C4H5BrN2O (P-1), under an applied pressure of 3 GPa by optB88-vdW -> calculated band gap 3.44 eV
B7 N4 P3 (I-4m2), +1% axial strain in the [100] direction by DFT (PBEsol) -> mean electron effective mass 0.32 electron masses
Rh1 V1 (Cmmm) by DFT (r2SCAN) -> lattice constant a 5.738 Å, lattice constant b 6.701 Å, lattice constant c 2.794 Å, density 9.511 g/cm³, mean distance to the nearest neighbour 2.486 Å, shortest distance from Rh to its first shell of neighbours 2.633 Å
Ge1 Ni1 Si1 (Pnma) by DFT-LDA -> calculated band gap 0.00 eV
Mn1 Mo2 Zr1 (F-43m) by DFT (PBEsol) -> density of states within about 0.2 eV of the Fermi level 0.780 states/eV per atom, mean Fermi velocity 4.052 10⁵ m/s
PbMgSe2 (Pmmn), +3% shear strain between [010] and [100] by hybrid DFT (HSE06) -> calculated smallest direct gap 1.941 eV
Hg5 Mg2 Se2 Te5 (R3m) by DFT (r2SCAN) -> calculated band gap 0.00 eV
Ba6 S1 Se3 Te2 (C2/m), (100) biaxial strain, ε = -2.4% by CAM-B3LYP -> calculated smallest direct gap 5.513 eV
Hg2 Mg2 S1 Se3 (P3m1) by hybrid DFT (HSE06) -> calculated band gap 1.25 eV
LaCeCu2Sn2 (P-6m2) by DFT (PBEsol) -> spin polarisation near the Fermi level 38.84 %, largest spin moment on one atom 0.492 μB
SnPtO4 (I41md) by hybrid DFT (HSE06) -> calculated band gap 2.64 eV
Mg2Cd2HgTe5 (Cm), +2% biaxial strain in the (001) plane, other dimensions held by PET-MAD-S 1.6 (machine-learned potential) -> energy relative to the unstrained cell 6.759 meV/atom, mean in-plane stress, positive in tension 1.508 GPa
C4H6 (C2/m), (001) biaxial strain, ε = -0.75% by r²SCAN+D3(BJ) (remark: doubtful) -> lattice constant a 7.262 Å, lattice constant b 6.148 Å, lattice constant c 3.973 Å [measured: C4H6 (C2/m): a = 7.159, b = 6.455, c = 4.078 Å (5 K, high-resolution neutron powder diffraction, on the paper's own axes)]
Br4 Ge1 (I-42m), under an applied pressure of 6 GPa by M11 -> calculated smallest direct gap 8.230 eV
GaAl3P2Sb2 (Amm2), -3% uniaxial strain along [001] by DFT (r2SCAN) -> hole mass (harmonic mean over directions) 0.243 m_e, energy relative to the unstrained cell 5.180 meV/atom, uniaxial stress, positive in tension -2.180 GPa
Mn2SnSe4 (I-42m) by DFT-LDA -> formation energy -0.30 eV per atom